DFT results

crystal; space group; lab value; method; volume per atom [Å³/atom]
tetragonal Pb5S4Se; I4/mmm; -; LDA; 25.4
tetragonal CoAl6; I4/mmm; -; SevenNet-l3i5 (machine-learned potential); 15.2
orthorhombic KCdCl3; Pnma; -; PBE; 27.1
cubic Cs2GeCl6; Fm-3m; volume = 29.56 Å³/atom (diffraction); PET-OMat-S (machine-learned potential); 33.0
orthorhombic Cs4AgAu3O4; Fmm2; -; PBE+D3(BJ); 26.9
rhombohedral K3Au3Sb2; R-3m; volume = 29.83 Å³/atom (diffraction); PBE; 31.8
orthorhombic Mn2FeSn; Ama2; -; PBE; 13.8
monoclinic Sc2Al2SiO8; Cm; -; SevenNet-0 (machine-learned potential); 11.2
α-Mg3Bi2; P-3m1; -; PET-OMat-S (machine-learned potential); 28.7
rhombohedral Ga2TeSe; R3m; -; PET-MAD-S 1.6+D3(BJ) (machine-learned potential); 27.1
monoclinic In2Al3As4Sb; Cm; -; r²SCAN; 26.2
B1 ZnO; -; ZnO (P63mc): volume = 11.90 Å³/atom (293 K, diffraction); PBE+D3(BJ); 9.9
2H-WTe2; -; -; r2SCAN+rVV10; 25.7
triclinic ScInSiGeO7; P1; -; WC; 12.3
CdZnSe2; R3m; -; PBEsol; 25.2
tetragonal Ga2AlAs2P; I-4m2; -; PET-OMAD-S (machine-learned potential); 21.9
silver subfluoride (Ag2F); P-3m1; volume = 14.56 Å³/atom (diffraction); BLYP; 16.4
SnGe3O8; P2; -; PBE+D3; 10.3
cubic Sn7C; P-43m; -; PBE+D3(BJ); 30.2
GaAlN2; P3m1; -; PBEsol; 10.9
trigonal In2NP; P3m1; -; MACE-MPA-0+D3(BJ) (machine-learned potential); 20.0
monoclinic ReWS4; Pm; -; PBE+D3(BJ); 17.2
trigonal ScAl3N4; P3m1; -; r²SCAN; 11.4
Cu3Zn2; Immm; -; PET-OMat-S (machine-learned potential); 12.7